Within r2SCAN, TcAlGe (I4mm) (temperature: 300) is found to have a lattice thermal conductivity along the most conductive direction at 300 K (BTE, r2SCAN) of 21.53 W/(m·K), an average LTC at 300 K excluding isotope scattering, from r2SCAN Boltzmann transport calculations of 20.44 W/(m·K), a four-phonon scattering rate of heat-carrying phonons normalized to their total rate at 300 K (Boltzmann equation, r2SCAN functional) of 5.6 %, a Λ_50 at 300 K (phonon BTE, r2SCAN) of 41.3 nm, a lattice thermal conductivity κ_a at 300 K from r2SCAN BTE calculations of 21.53 W/(m·K) and a b-axis κ_l at T = 300 K obtained by solving the BTE with the r²SCAN functional of 21.53 W/(m·K).
Within r2SCAN, hexagonal LuYO3 (P6_3cm) (temperature: 300) is found to have a lattice thermal conductivity along the most conductive direction at 300 K (BTE, r2SCAN) of 7.70 W/(m·K), an average LTC at 300 K excluding isotope scattering, from r2SCAN Boltzmann transport calculations of 6.96 W/(m·K), a four-phonon scattering rate of heat-carrying phonons normalized to their total rate at 300 K (Boltzmann equation, r2SCAN functional) of 5.3 %, a Λ_50 at 300 K (phonon BTE, r2SCAN) of 57.5 nm, a lattice thermal conductivity κ_a at 300 K from r2SCAN BTE calculations of 7.70 W/(m·K) and a b-axis κ_l at T = 300 K obtained by solving the BTE with the r²SCAN functional of 7.70 W/(m·K).
Within r2SCAN+D4, rhombohedral CdSb2I2 (R-3m) (temperature: 300) is found to have a lattice thermal conductivity along the most conductive direction at 300 K (BTE, r2SCAN) of 2.70 W/(m·K), an average LTC at 300 K excluding isotope scattering, from r2SCAN Boltzmann transport calculations of 1.86 W/(m·K), a four-phonon scattering rate of heat-carrying phonons normalized to their total rate at 300 K (Boltzmann equation, r2SCAN functional) of 16.0 %, a Λ_50 at 300 K (phonon BTE, r2SCAN) of 16.9 nm, a lattice thermal conductivity κ_a at 300 K from r2SCAN BTE calculations of 2.70 W/(m·K) and a b-axis κ_l at T = 300 K obtained by solving the BTE with the r²SCAN functional of 2.70 W/(m·K).
Within r2SCAN, RaTaNbSe4 (Pbcm) (temperature: 300) is found to have a lattice thermal conductivity along the most conductive direction at 300 K (BTE, r2SCAN) of 3.66 W/(m·K), an average LTC at 300 K excluding isotope scattering, from r2SCAN Boltzmann transport calculations of 2.94 W/(m·K), a four-phonon scattering rate of heat-carrying phonons normalized to their total rate at 300 K (Boltzmann equation, r2SCAN functional) of 4.3 %, a Λ_50 at 300 K (phonon BTE, r2SCAN) of 42.8 nm, a lattice thermal conductivity κ_a at 300 K from r2SCAN BTE calculations of 3.66 W/(m·K) and a b-axis κ_l at T = 300 K obtained by solving the BTE with the r²SCAN functional of 1.76 W/(m·K).
orthorhombic BaCu2SnSe4 (Ama2) was studied in r2SCAN+rVV10, where its lattice thermal conductivity along the most conductive direction at 300 K (BTE, r2SCAN) equals 1.55 W/(m·K).
Within r2SCAN, cubic KBaYMoO6 (F-43m) (temperature: 300) is found to have a lattice thermal conductivity along the most conductive direction at 300 K (BTE, r2SCAN) of 3.06 W/(m·K), an average LTC at 300 K excluding isotope scattering, from r2SCAN Boltzmann transport calculations of 3.08 W/(m·K), a four-phonon scattering rate of heat-carrying phonons normalized to their total rate at 300 K (Boltzmann equation, r2SCAN functional) of 20.1 %, a Λ_50 at 300 K (phonon BTE, r2SCAN) of 4.8 nm, a lattice thermal conductivity κ_a at 300 K from r2SCAN BTE calculations of 3.06 W/(m·K) and a b-axis κ_l at T = 300 K obtained by solving the BTE with the r²SCAN functional of 3.06 W/(m·K).
β′-MoO3 (P21/c) (temperature: 300) was studied in r2SCAN, where its lattice thermal conductivity along the most conductive direction at 300 K (BTE, r2SCAN) equals 7.41 W/(m·K), its average LTC at 300 K excluding isotope scattering, from r2SCAN Boltzmann transport calculations equals 4.67 W/(m·K), its four-phonon scattering rate of heat-carrying phonons normalized to their total rate at 300 K (Boltzmann equation, r2SCAN functional) equals 10.5 %, its Λ_50 at 300 K (phonon BTE, r2SCAN) equals 9.0 nm, its lattice thermal conductivity κ_a at 300 K from r2SCAN BTE calculations equals 7.41 W/(m·K) and its b-axis κ_l at T = 300 K obtained by solving the BTE with the r²SCAN functional equals 3.48 W/(m·K).
CdI2-type SiS2 (temperature: 300) was studied in r2SCAN+D4, where its lattice thermal conductivity along the most conductive direction at 300 K (BTE, r2SCAN) equals 36.34 W/(m·K), its average LTC at 300 K excluding isotope scattering, from r2SCAN Boltzmann transport calculations equals 25.52 W/(m·K), its four-phonon scattering rate of heat-carrying phonons normalized to their total rate at 300 K (Boltzmann equation, r2SCAN functional) equals 3.4 %, its Λ_50 at 300 K (phonon BTE, r2SCAN) equals 30.3 nm, its lattice thermal conductivity κ_a at 300 K from r2SCAN BTE calculations equals 36.34 W/(m·K) and its b-axis κ_l at T = 300 K obtained by solving the BTE with the r²SCAN functional equals 36.34 W/(m·K).
Within r2SCAN+rVV10, sulvanite-type Cu3VTe4 (P-43m) (temperature: 300) is found to have a lattice thermal conductivity along the most conductive direction at 300 K (BTE, r2SCAN) of 6.90 W/(m·K), an average LTC at 300 K excluding isotope scattering, from r2SCAN Boltzmann transport calculations of 7.04 W/(m·K), a four-phonon scattering rate of heat-carrying phonons normalized to their total rate at 300 K (Boltzmann equation, r2SCAN functional) of 12.0 %, a Λ_50 at 300 K (phonon BTE, r2SCAN) of 108.4 nm, a lattice thermal conductivity κ_a at 300 K from r2SCAN BTE calculations of 6.90 W/(m·K) and a b-axis κ_l at T = 300 K obtained by solving the BTE with the r²SCAN functional of 6.90 W/(m·K).
Within r2SCAN, CuFeSeS (Pmm2) (temperature: 300) (remark: without scattering by spins) is found to have a lattice thermal conductivity along the most conductive direction at 300 K (BTE, r2SCAN) of 9.96 W/(m·K), an average LTC at 300 K excluding isotope scattering, from r2SCAN Boltzmann transport calculations of 9.01 W/(m·K), a lattice thermal conductivity κ_a at 300 K from r2SCAN BTE calculations of 9.96 W/(m·K), a b-axis κ_l at T = 300 K obtained by solving the BTE with the r²SCAN functional of 9.39 W/(m·K) and a κ_L along c at 300 K (r2SCAN-BTE) of 7.37 W/(m·K).
Within r2SCAN+rVV10, monoclinic LiGaGe2Si5As2 (P2_1/m) is found to have a lattice thermal conductivity along the most conductive direction at 300 K (BTE, r2SCAN) of 5.17 W/(m·K).
tetragonal Mg4VS5 (I4/m) (temperature: 300, grain: 20) was studied in r2SCAN+rVV10 (remark: without scattering by spins), where its lattice thermal conductivity along the most conductive direction at 300 K (BTE, r2SCAN) equals 16.18 W/(m·K), its average LTC at 300 K excluding isotope scattering, from r2SCAN Boltzmann transport calculations equals 15.39 W/(m·K), its lattice thermal conductivity κ_a at 300 K from r2SCAN BTE calculations equals 14.42 W/(m·K), its b-axis κ_l at T = 300 K obtained by solving the BTE with the r²SCAN functional equals 14.42 W/(m·K) and its κ_L along c at 300 K (r2SCAN-BTE) equals 16.18 W/(m·K).
triclinic YScTe2Se2 (P-1) (temperature: 300) was studied in r2SCAN, where its lattice thermal conductivity along the most conductive direction at 300 K (BTE, r2SCAN) equals 1.56 W/(m·K), its average LTC at 300 K excluding isotope scattering, from r2SCAN Boltzmann transport calculations equals 1.31 W/(m·K), its four-phonon scattering rate of heat-carrying phonons normalized to their total rate at 300 K (Boltzmann equation, r2SCAN functional) equals 7.1 %, its Λ_50 at 300 K (phonon BTE, r2SCAN) equals 16.4 nm, its lattice thermal conductivity κ_a at 300 K from r2SCAN BTE calculations equals 1.52 W/(m·K) and its b-axis κ_l at T = 300 K obtained by solving the BTE with the r²SCAN functional equals 1.34 W/(m·K).
Within r2SCAN, orthorhombic AlGePN4 (I2_12_12_1) (temperature: 300) is found to have a lattice thermal conductivity along the most conductive direction at 300 K (BTE, r2SCAN) of 76.36 W/(m·K), an average LTC at 300 K excluding isotope scattering, from r2SCAN Boltzmann transport calculations of 78.05 W/(m·K), a four-phonon scattering rate of heat-carrying phonons normalized to their total rate at 300 K (Boltzmann equation, r2SCAN functional) of 1.3 %, a Λ_50 at 300 K (phonon BTE, r2SCAN) of 327.6 nm, a lattice thermal conductivity κ_a at 300 K from r2SCAN BTE calculations of 64.38 W/(m·K) and a b-axis κ_l at T = 300 K obtained by solving the BTE with the r²SCAN functional of 76.36 W/(m·K).
Within r2SCAN+rVV10, orthorhombic CsGaSb4 (Pnma) (temperature: 300) is found to have a lattice thermal conductivity along the most conductive direction at 300 K (BTE, r2SCAN) of 3.48 W/(m·K), an average LTC at 300 K excluding isotope scattering, from r2SCAN Boltzmann transport calculations of 1.71 W/(m·K), a four-phonon scattering rate of heat-carrying phonons normalized to their total rate at 300 K (Boltzmann equation, r2SCAN functional) of 13.3 %, a Λ_50 at 300 K (phonon BTE, r2SCAN) of 19.5 nm, a lattice thermal conductivity κ_a at 300 K from r2SCAN BTE calculations of 0.83 W/(m·K) and a b-axis κ_l at T = 300 K obtained by solving the BTE with the r²SCAN functional of 3.48 W/(m·K).
monoclinic ordered Mg0.5Cd0.5Sb (P2_1/c) (temperature: 300) was studied in r2SCAN+rVV10, where its lattice thermal conductivity along the most conductive direction at 300 K (BTE, r2SCAN) equals 1.77 W/(m·K), its average LTC at 300 K excluding isotope scattering, from r2SCAN Boltzmann transport calculations equals 1.63 W/(m·K), its four-phonon scattering rate of heat-carrying phonons normalized to their total rate at 300 K (Boltzmann equation, r2SCAN functional) equals 10.4 %, its Λ_50 at 300 K (phonon BTE, r2SCAN) equals 92.3 nm, its lattice thermal conductivity κ_a at 300 K from r2SCAN BTE calculations equals 1.72 W/(m·K) and its b-axis κ_l at T = 300 K obtained by solving the BTE with the r²SCAN functional equals 1.50 W/(m·K).
Within r2SCAN+rVV10, monoclinic Cs8AuTl6In5 (C2/c) is found to have a lattice thermal conductivity along the most conductive direction at 300 K (BTE, r2SCAN) of 0.21 W/(m·K).
beta-cristobalite-type GeO2 (I-42d) (temperature: 300) was studied in r2SCAN, where its lattice thermal conductivity along the most conductive direction at 300 K (BTE, r2SCAN) equals 12.29 W/(m·K), its average LTC at 300 K excluding isotope scattering, from r2SCAN Boltzmann transport calculations equals 11.04 W/(m·K), its four-phonon scattering rate of heat-carrying phonons normalized to their total rate at 300 K (Boltzmann equation, r2SCAN functional) equals 39.2 %, its Λ_50 at 300 K (phonon BTE, r2SCAN) equals 24.2 nm, its lattice thermal conductivity κ_a at 300 K from r2SCAN BTE calculations equals 12.29 W/(m·K) and its b-axis κ_l at T = 300 K obtained by solving the BTE with the r²SCAN functional equals 12.29 W/(m·K). Experiment gives GeO2 (P42/mnm) a thermal conductivity of 52.9 W/(m K) (film, 1100 nm, along c, 300 K, time-domain thermoreflectance).
Within r2SCAN, orthorhombic ZnSnN2 (Pmc2_1) is found to have a lattice thermal conductivity along the most conductive direction at 300 K (BTE, r2SCAN) of 61.94 W/(m·K) and a r2SCAN gain in phonon thermal conductivity at 300 K with all elements monoisotopic of 17.7 %.
Within r2SCAN, monoclinic RaPbDyTaO6 (P2_1/c) (temperature: 300) is found to have a lattice thermal conductivity along the most conductive direction at 300 K (BTE, r2SCAN) of 1.54 W/(m·K), an average LTC at 300 K excluding isotope scattering, from r2SCAN Boltzmann transport calculations of 1.33 W/(m·K), a four-phonon scattering rate of heat-carrying phonons normalized to their total rate at 300 K (Boltzmann equation, r2SCAN functional) of 11.9 %, a Λ_50 at 300 K (phonon BTE, r2SCAN) of 10.9 nm, a lattice thermal conductivity κ_a at 300 K from r2SCAN BTE calculations of 1.44 W/(m·K) and a b-axis κ_l at T = 300 K obtained by solving the BTE with the r²SCAN functional of 1.29 W/(m·K).
tetragonal GaN (P4_2/mnm) was studied in r2SCAN, where its lattice thermal conductivity along the most conductive direction at 300 K (BTE, r2SCAN) equals 199.01 W/(m·K).
orthorhombic Zn2AuInTe4 (Pmn2_1) was studied in r2SCAN, where its lattice thermal conductivity along the most conductive direction at 300 K (BTE, r2SCAN) equals 1.01 W/(m·K).
cubic Os2ZrSn (Fm-3m) (temperature: 300) was studied in r2SCAN, where its lattice thermal conductivity along the most conductive direction at 300 K (BTE, r2SCAN) equals 23.28 W/(m·K), its average LTC at 300 K excluding isotope scattering, from r2SCAN Boltzmann transport calculations equals 25.27 W/(m·K), its four-phonon scattering rate of heat-carrying phonons normalized to their total rate at 300 K (Boltzmann equation, r2SCAN functional) equals 7.7 %, its Λ_50 at 300 K (phonon BTE, r2SCAN) equals 34.3 nm, its lattice thermal conductivity κ_a at 300 K from r2SCAN BTE calculations equals 23.28 W/(m·K) and its b-axis κ_l at T = 300 K obtained by solving the BTE with the r²SCAN functional equals 23.28 W/(m·K).
Within r2SCAN, monoclinic PbPd3O8 (Pm) (temperature: 300) is found to have a lattice thermal conductivity along the most conductive direction at 300 K (BTE, r2SCAN) of 42.58 W/(m·K), an average LTC at 300 K excluding isotope scattering, from r2SCAN Boltzmann transport calculations of 18.84 W/(m·K), a four-phonon scattering rate of heat-carrying phonons normalized to their total rate at 300 K (Boltzmann equation, r2SCAN functional) of 6.9 %, a Λ_50 at 300 K (phonon BTE, r2SCAN) of 43.7 nm, a lattice thermal conductivity κ_a at 300 K from r2SCAN BTE calculations of 2.61 W/(m·K) and a b-axis κ_l at T = 300 K obtained by solving the BTE with the r²SCAN functional of 42.58 W/(m·K).
monoclinic ZnGaGeN3 (Cc) (temperature: 300) was studied in r2SCAN, where its lattice thermal conductivity along the most conductive direction at 300 K (BTE, r2SCAN) equals 74.88 W/(m·K), its average LTC at 300 K excluding isotope scattering, from r2SCAN Boltzmann transport calculations equals 77.77 W/(m·K), its four-phonon scattering rate of heat-carrying phonons normalized to their total rate at 300 K (Boltzmann equation, r2SCAN functional) equals 3.9 %, its Λ_50 at 300 K (phonon BTE, r2SCAN) equals 541.7 nm, its lattice thermal conductivity κ_a at 300 K from r2SCAN BTE calculations equals 68.92 W/(m·K) and its b-axis κ_l at T = 300 K obtained by solving the BTE with the r²SCAN functional equals 72.72 W/(m·K).
Within r2SCAN, GaAl4N5 (R3m) (temperature: 300, grain: 20) is found to have a lattice thermal conductivity along the most conductive direction at 300 K (BTE, r2SCAN) of 190.89 W/(m·K), an average LTC at 300 K excluding isotope scattering, from r2SCAN Boltzmann transport calculations of 153.28 W/(m·K), a four-phonon scattering rate of heat-carrying phonons normalized to their total rate at 300 K (Boltzmann equation, r2SCAN functional) of 2.0 %, a Λ_50 at 300 K (phonon BTE, r2SCAN) of 193.1 nm, a lattice thermal conductivity κ_a at 300 K from r2SCAN BTE calculations of 190.89 W/(m·K) and a b-axis κ_l at T = 300 K obtained by solving the BTE with the r²SCAN functional of 190.89 W/(m·K).
ZnGa2O4 spinel (temperature: 300) was studied in r2SCAN, where its lattice thermal conductivity along the most conductive direction at 300 K (BTE, r2SCAN) equals 23.68 W/(m·K), its average LTC at 300 K excluding isotope scattering, from r2SCAN Boltzmann transport calculations equals 24.14 W/(m·K), its four-phonon scattering rate of heat-carrying phonons normalized to their total rate at 300 K (Boltzmann equation, r2SCAN functional) equals 4.3 %, its Λ_50 at 300 K (phonon BTE, r2SCAN) equals 181.5 nm, its lattice thermal conductivity κ_a at 300 K from r2SCAN BTE calculations equals 23.68 W/(m·K) and its b-axis κ_l at T = 300 K obtained by solving the BTE with the r²SCAN functional equals 23.68 W/(m·K). In the lab, it shows a thermal conductivity of 22.13 W/(m K) (spinel, single crystal, 298 K).
TaP (I41md) (temperature: 300) was studied in r2SCAN (remark: without scattering by electrons; metallic, and in good metals electrons carry most of the heat; the lattice part leaves out scattering by electrons, so may be too high), where its lattice thermal conductivity along the most conductive direction at 300 K (BTE, r2SCAN) equals 202.75 W/(m·K), its average LTC at 300 K excluding isotope scattering, from r2SCAN Boltzmann transport calculations equals 163.91 W/(m·K), its lattice thermal conductivity κ_a at 300 K from r2SCAN BTE calculations equals 202.75 W/(m·K), its b-axis κ_l at T = 300 K obtained by solving the BTE with the r²SCAN functional equals 202.75 W/(m·K) and its κ_L along c at 300 K (r2SCAN-BTE) equals 86.21 W/(m·K).
Within r2SCAN, Be3SiAs2Te2 (P-4m2) (temperature: 300) is found to have a lattice thermal conductivity along the most conductive direction at 300 K (BTE, r2SCAN) of 76.35 W/(m·K), an average LTC at 300 K excluding isotope scattering, from r2SCAN Boltzmann transport calculations of 87.51 W/(m·K), a four-phonon scattering rate of heat-carrying phonons normalized to their total rate at 300 K (Boltzmann equation, r2SCAN functional) of 11.7 %, a Λ_50 at 300 K (phonon BTE, r2SCAN) of 198.7 nm, a lattice thermal conductivity κ_a at 300 K from r2SCAN BTE calculations of 76.35 W/(m·K) and a b-axis κ_l at T = 300 K obtained by solving the BTE with the r²SCAN functional of 76.35 W/(m·K).
tetragonal IrZnGa2 (P4_2nm) (temperature: 300) was studied in r2SCAN, where its lattice thermal conductivity along the most conductive direction at 300 K (BTE, r2SCAN) equals 4.14 W/(m·K), its average LTC at 300 K excluding isotope scattering, from r2SCAN Boltzmann transport calculations equals 3.96 W/(m·K), its four-phonon scattering rate of heat-carrying phonons normalized to their total rate at 300 K (Boltzmann equation, r2SCAN functional) equals 6.8 %, its Λ_50 at 300 K (phonon BTE, r2SCAN) equals 57.6 nm, its lattice thermal conductivity κ_a at 300 K from r2SCAN BTE calculations equals 4.14 W/(m·K) and its b-axis κ_l at T = 300 K obtained by solving the BTE with the r²SCAN functional equals 4.14 W/(m·K).
tetragonal AgCd2GaTe4 (I-42m) (temperature: 300) was studied in r2SCAN+rVV10, where its lattice thermal conductivity along the most conductive direction at 300 K (BTE, r2SCAN) equals 2.10 W/(m·K), its average LTC at 300 K excluding isotope scattering, from r2SCAN Boltzmann transport calculations equals 2.07 W/(m·K), its four-phonon scattering rate of heat-carrying phonons normalized to their total rate at 300 K (Boltzmann equation, r2SCAN functional) equals 28.2 %, its Λ_50 at 300 K (phonon BTE, r2SCAN) equals 86.1 nm, its lattice thermal conductivity κ_a at 300 K from r2SCAN BTE calculations equals 2.04 W/(m·K) and its b-axis κ_l at T = 300 K obtained by solving the BTE with the r²SCAN functional equals 2.04 W/(m·K).
Within r2SCAN, rhombohedral Ag6Cd3Sb4Se9S3 (R3) is found to have a lattice thermal conductivity along the most conductive direction at 300 K (BTE, r2SCAN) of 0.40 W/(m·K).